Simulation summary

| compound | case | theory | volume [Å³ per atom] | observed |
|---|---|---|---|---|
| cubic perovskite lanthanum manganite | pressurized to 3 GPa | CHGNet 0.3.0 (machine-learned potential) | 12.0 | LaMnO3 (Pnma) at ambient pressure: volume = 12.14 Å³/atom (diffraction) |